Calculated properties

Compound, Space group, Functional, Shear modulus [GPa], Young's modulus [GPa], Poisson ratio, Density [g/cm³], Hydrostatic bulk modulus [GPa], Universal anisotropy index, measured
KFe2As2, I4/mmm, DFT (r2SCAN), 22.9, 56.8, 0.24, 4.62, 35.5, 0.44, "bulk modulus = 40 GPa (tetragonal ThCr2Si2-type, powder, 300 K, high-pressure synchrotron XRD)"
CrO3, Ama2, r²SCAN+rVV10, 10.1, 26.3, 0.31, 3.02, 19.5, 5.3, density = 2.8 g/cm³